DFT results

tetragonal Cu₂HgSiS₄ (space group I4̄2m); r²SCAN (remark: without LO-TO splitting); highest optical phonon frequency at Γ 504 1/cm
cubic MgLu₂Ag (space group Fm3̄m); PET-OMat-S (machine-learned potential); atomic volume 24 Å^3/atom
trigonal Ni₂CuIn₃ (space group P3̄m1); GGA-PBEsol (remark: without LO-TO splitting); highest optical phonon frequency at Γ 180 1/cm
orthorhombic Mn₂Co₃Al (space group Cmmm), +0.75% (100) biaxial strain; r²SCAN; atomic volume 12 Å^3/atom
In4AsSb3 (space group Pmm2), +1% biaxial strain in the (001) plane; PET-OMat-S (machine-learned potential); atomic volume 35 Å^3/atom
SnH4 (space group C2/c), at 1 GPa; PET-OMat-S+D3(BJ) (machine-learned potential); atomic volume 13 Å^3/atom
triclinic CdAl₂SeTe₃ (space group P1); HSE; calculated band gap 2.5 eV
L12 ScIr3 (space group Pm-3m); PET-MAD-S 1.6 (machine-learned potential); atomic volume 15 Å^3/atom
CsTlY2Se4 (space group P-6m2); GGA-PBEsol; K_0 41 GPa
ScAlO3 (space group P21/m), +3% biaxial strain in the (100) plane; GGA-PBEsol; calculated lowest direct bandgap 4.929 eV
Ti4In3 (space group P6/mmm); WC; mean density of states in a window of roughly ±0.2 eV centred on E_F 0.551 states/eV per atom
orthorhombic TaVNi₆ (space group Cmmm), uniaxially strained by +3% along [100], zero transverse strain; GGA-PBEsol; mean density of states in a window of roughly ±0.2 eV centred on E_F 0.572 states/eV per atom; elastic strain energy 12.29 meV atom⁻¹; stress along the uniaxial loading direction (positive for tension) 11.09 GPa
rhombohedral MgIn₂HfO₆ (space group R3); AK13; average electron effective mass 0.43 m0
monoclinic ScVO₄ (space group P2/c); r2SCAN+D3(BJ)-ATM; enthalpy of formation -3.1 eV atom⁻¹
orthorhombic Hf₄PtZn (space group Cmmm); BLYP (remark: doubtful: it includes the strain energy of another functional's geometry); enthalpy of formation -0.5 eV atom⁻¹
In3GaSe4 (space group R3m); r2SCAN+D3(BJ); average electron effective mass 0.12 m0
Cs3Li3As2 (space group R-3m); r²SCAN; lowest optical-branch frequency at the BZ center (negative for an imaginary mode) 33.50 1/cm
orthorhombic IrCuAl₂ (space group Cmme); MN12-SX; mean density of states in a window of roughly ±0.2 eV centred on E_F 0.051 states/eV per atom
rhombohedral In₄AlN₅ (space group R3m), -1.5% [11̄00] uniaxial strain; HISS; calculated band gap 1.7 eV
HfZr4S3Se7 (space group P3m1); HSE06+D3(BJ); calculated lowest direct bandgap 1.669 eV
rhombohedral Sr₄Te₃ (space group R3̄m), at 1 gigapascals; PET-OMat-S+D3(BJ) (machine-learned potential) (remark: without LO-TO splitting); highest optical phonon frequency at Γ 155 1/cm
monoclinic TaNbPt₂ (space group C2/m); r²SCAN; enthalpy of formation -0.7 eV atom⁻¹
cubic InCuSn (space group F4̄3m); HSEsol; calculated band gap 0.0 eV
ilmenite-type MgGeO₃, +0.5% [0001] uniaxial strain; PET-OMat-S (machine-learned potential); direction-averaged lattice contribution to the thermal conductivity at room temperature 11.53 W/m·K; lattice thermal conductivity perpendicular to the c axis at room temperature 12.45 W/m·K; c-axis lattice thermal conductivity at room temperature 9.699 W/m·K; mean κ_lat of the monoisotopic crystal at room temperature 11.79 W/m·K
tetragonal SrCa₂NSb (space group P4/mmm); LDA; atomic volume 23 Å^3/atom
chalcopyrite CuInS2 (space group I-42d), at 1.5 GPa; HSE; calculated band gap 1.3 eV [measured: CuInS2 (I-42d) at ambient pressure: band gap = 1.56 eV]
trigonal Mg₂Cd₃HgS₆ (space group P3m1); GGA-PBEsol; Debye temperature from elastic constants 228.3 K
monoclinic InAl₄Sb₄P (space group Cm); GGA-PBEsol; atomic volume 28 Å^3/atom
wolframite-type ScNbO₄; HSE; calculated band gap 5.1 eV [measured: band gap = 4.8 eV (monoclinic wolframite-type, powder, UV-vis diffuse reflectance)]
monoclinic ZrSnPtTe₆ (space group Cm); LDA; mean density of states in a window of roughly ±0.2 eV centred on E_F 0.262 states/eV per atom
tetragonal AuCuSb₂Se₄ (space group I4̄); SCAN+rVV10; enthalpy of formation 0.0 eV atom⁻¹
monoclinic GaAl₃As₂Bi₂ (space group Cm); vdW-DF2; atomic volume 30 Å^3/atom